First-principles data

Sb4S3Te3 (C2/m, monoclinic) by PBE -> volume per atom 30.9 A^3/atom
pyrochlore lanthanum dititanate by r²SCAN -> volume per atom 12.9 A^3/atom [measured: La2Ti2O7 (P21): volume = 12.65 Å³/atom (diffraction)]
zinc blende gallium(III) arsenide (F-43m, cubic) by MACE-MPA-0 (machine-learned potential) -> volume per atom 23.6 A^3/atom [measured: volume = 22.59 Å³/atom (diffraction)]
C49 hafnium disilicide (Cmcm, orthorhombic) by PET-OMat-S (machine-learned potential) -> volume per atom 16.4 A^3/atom [measured: volume = 16.23 Å³/atom (diffraction)]
Mn2Hf (P63/mmc, hexagonal) by PET-OMat-S (machine-learned potential) -> volume per atom 14.0 A^3/atom [measured: volume = 14.79 Å³/atom (diffraction)]
ZrHfSi2Se2 (Imma, orthorhombic) by PET-OMAD-S+D3(BJ) (machine-learned potential) -> volume per atom 17.1 A^3/atom
beta-quartz germanium oxide by MACE-MPA-0+D3(BJ) (machine-learned potential) -> volume per atom 16.5 A^3/atom [measured: GeO2 (P42/mnm): volume = 9.26 Å³/atom (diffraction)]
thortveitite-type manganous pyrophosphate by PET-OMat-S (machine-learned potential) (remark: not the ground state) -> volume per atom 11.9 A^3/atom [measured: volume = 11.45 Å³/atom (diffraction)]
Mn2Fe2Pt5Ni7 (P2) by PET-OMat-S (machine-learned potential) -> volume per atom 12.9 A^3/atom
PbSnSe2 (P4/mmm, tetragonal) by PBE -> volume per atom 29.0 A^3/atom
RhO2 (P42/mnm) by r²SCAN -> volume per atom 10.4 A^3/atom
LiSbTiSnO6 (R3) by LDA+U -> volume per atom 11.5 A^3/atom
TaW2 (Fmmm) by PBE -> volume per atom 16.7 A^3/atom
Sn2ZrS4Se2 (Cm, monoclinic) by r²SCAN+D3(BJ) -> volume per atom 23.9 A^3/atom
NiRuZrSi2 (F222, orthorhombic) by r²SCAN -> volume per atom 14.5 A^3/atom
Ga3Co (P42/mnm, tetragonal) by PET-OMat-S (machine-learned potential) -> volume per atom 16.0 A^3/atom [measured: volume = 15.64 Å³/atom (diffraction)]
Bi6Sb2SeSTe10 (P1, triclinic) by PBE+D3(BJ) -> volume per atom 32.4 A^3/atom
HfTiO4 (hafnium titanate) (P21/m, monoclinic) by MACE-MPA-0 (machine-learned potential) -> volume per atom 11.9 A^3/atom
Ag8S3O (F-43m, cubic) by r²SCAN+D3(BJ)-ATM -> volume per atom 23.7 A^3/atom
Al2ScYO6 (R3, rhombohedral) by PBEsol -> volume per atom 10.6 A^3/atom
monoclinic KO3Cl by r²SCAN -> volume per atom 16.9 A^3/atom [measured: volume = 17.05 Å³/atom (diffraction)]
AgAl (P-6m2) by PET-OMAD-S (machine-learned potential) -> volume per atom 16.1 A^3/atom [measured: AgAl (R-3m): volume = 17.18 Å³/atom (diffraction)]
PdPt7Ge4Si4 (Cm) by MACE-MPA-0 (machine-learned potential) -> volume per atom 15.9 A^3/atom
Zn2CdMgO4 (Amm2, orthorhombic) by LDA -> volume per atom 13.1 A^3/atom